Calculated properties

| Compound | Symmetry | Case | Functional | Remark | Result | measured |
|---|---|---|---|---|---|---|
| cubic TiC | - | - | DFT (PBEsol) | - | N(E) within ~0.2 eV of EF 0.150 states/eV per atom; avg. Fermi velocity vF 5.642 10⁵ m/s; arithmetic mean of the Voigt and Reuss shear moduli 188.0 GPa; VRH Young's modulus 456.8 GPa; single-crystal elastic constant C11 555.7 GPa; single-crystal elastic constant C12 122.2 GPa | shear modulus = 182 GPa (cubic, polycrystal, 293 K, isotropic average from single-crystal data), Young's modulus = 448 GPa (bulk value), C11 = 500 GPa (cubic, single crystal, 298 K), C12 = 110 GPa (single crystal) |
| Pt₂Si₃ | P3̄m1, #164 | - | DFT (PBE) | - | N(E) within ~0.2 eV of EF 0.445 states/eV per atom | - |
| anduoite (RuAs₂) | - | - | HSE06@PBE | doubtful: the step to a band edge, which was taken from another method's bands, may not hold here | computed energy band gap 1.01 eV | band gap = 0.69 eV (powder, temperature-dependent resistivity) |
| NbRh3 | Pm-3m | - | SCAN | - | cell volume per atom 14.3 Å3/atom | volume = 14.34 Å³/atom (diffraction) |
| AgAlS₂ | P3m1, #156 | +1.5% strain along the [0001] axis, no transverse cell relaxation | GW (G₀W₀@PBE) | - | computed smallest direct gap 2.733 eV | unstrained AgAlS2 (I-42d): band gap = 3.13 eV (single crystal, room-temperature gap) |
| Li₂CN₂ | I4/mmm, #139 | biaxially strained by +3% in the (001) plane | r2SCAN meta-GGA | - | harmonic average of the effective mass of holes over crystal directions 1.169 m₀; energy relative to the unstrained structure 3.848 meV atom⁻¹; average in-plane normal stress (+ tensile, − compressive) 1.912 GPa | - |
| β-brass (CuZn) | Pm-3m | at 12 GPa | RPBE | - | computed energy band gap 0.00 eV | CuZn (Pm-3m) at ambient pressure: band gap = 0 eV (metallic, no gap) |
| Mg3Sb2 | P-3m1 | -3% biaxial strain in the (0001) plane | DFT (PBEsol) | doubtful: the gap is so narrow that the bands may be inverted | harmonic average of the effective mass of holes over crystal directions 0.254 m₀ | unstrained Mg3Sb2 (hexagonal, P-3m1): hole mass = 0.57 m_e (density-of-states) |
| RuCu₂Al | F4̄3m, #216 | - | DFT (PBE) | - | cell volume per atom 12.9 Å3/atom | - |
| cubic BaF2 | Fm-3m | - | LDA (VWN) | - | average electron effective mass 0.48 m₀ | - |
| Ca₃CdHg₂ | P3̄m1, #164 | - | PET-OMAD-S (machine-learned potential) | - | E_f -0.54 eV/atom | - |
| RbO3I | R3m | - | PET-OMAD-S (machine-learned potential) | - | arithmetic mean of the Voigt and Reuss shear moduli 17.87 GPa; VRH Young's modulus 43.20 GPa; single-crystal elastic constant C11 54.76 GPa; single-crystal elastic constant C12 14.27 GPa; single-crystal elastic constant C13 11.28 GPa; single-crystal elastic constant C33 41.74 GPa | - |